Computed values

Formula	Symmetry	Case	Functional	Remark	Result	lab value
HfSn2Se6	C2/m	on the lattice of TiSn2Se6	SCAN+rVV10	-	calculated smallest valence-to-conduction band gap at the same k-point 0.705 eV	-
CsCaBr2Cl	No. 65	-	GGA-PBEsol	doubtful	orientationally averaged effective hole mass (harmonic average) 1.243 m_0	-
Al2Ga3P4Sb	No. 160	-	GGA-PBEsol	-	mean atomic volume 21.8 Å³ per atom	-
Ga4Al3NSb6	R3m	-	r²SCAN+D3(BJ)	doubtful: it includes the strain energy of another functional's geometry	E_f -0.07 eV/atom	-
HfTiZr6Pd4	No. 107	-	r²SCAN+SOC	-	E_f -0.49 eV/atom	-
Ca2CuZn6	No. 164	-	r²SCAN	doubtful	electronic density of states near the Fermi level (within about 0.2 eV) 0.386 states/eV per atom	-
Co2AlSi	No. 71	-	HSE	-	calculated Eg 0.00 eV	-
In2Al3As4P	R3m	-	PET-OMAD-S (machine-learned potential)	-	compression modulus 64 GPa	-
beta-tellurium(VI) oxide	-	(0001) biaxial strain, ε = -3%	HSE	-	calculated smallest valence-to-conduction band gap at the same k-point 3.153 eV; energy difference ΔE with respect to the unstrained lattice 11.46 meV atom⁻¹; mean in-plane stress σ∥ (positive = tensile) -5.160 GPa	-
Ca4AsS2Cl	I4/mmm	-	r²SCAN	-	lowest zone-center optical phonon frequency (negative if imaginary) 106.8 cm-1; isotropic average of the lattice thermal conductivity tensor at 300 K 9.390 W m-1 K-1; lattice thermal conductivity perpendicular to the c axis at 300 K 10.92 W m-1 K-1; κL,c(300 K) 6.322 W m-1 K-1; lattice thermal conductivity (κxx + κyy + κzz)/3 at 300 K with one isotope per element 9.617 W m-1 K-1	-
Al2BAs3	No. 119	+1.5% biaxial (001) strain at constant perpendicular cell length	HSE	-	calculated smallest valence-to-conduction band gap at the same k-point 1.567 eV	-
IrCuZnSn	No. 119	-	r²SCAN	-	electronic density of states near the Fermi level (within about 0.2 eV) 0.372 states/eV per atom; average band velocity magnitude at EF 4.934 10⁵ m/s	-
MgS (magnesium monosulfide)	No. 136	-	SCAN+rVV10	-	E_f -1.67 eV/atom	MgS (Fm-3m): formation enthalpy = -346 kJ/mol (298.15 K)
RhCu2Al4	I4/mmm	-	r²SCAN	-	mean atomic volume 14.4 Å³ per atom	-
Ge5SSe2Te2	No. 107	-	GGA-PBEsol	-	mean atomic volume 23.2 Å³ per atom	-
rock-salt indium mononitride	-	(110) biaxial strain, ε = -0.8%	r²SCAN	without LO-TO splitting	highest-frequency Γ mode without LO–TO splitting 311 cm-1	InN (F-43m): highest zone-centre phonon = 457 cm⁻¹ (film, Raman scattering)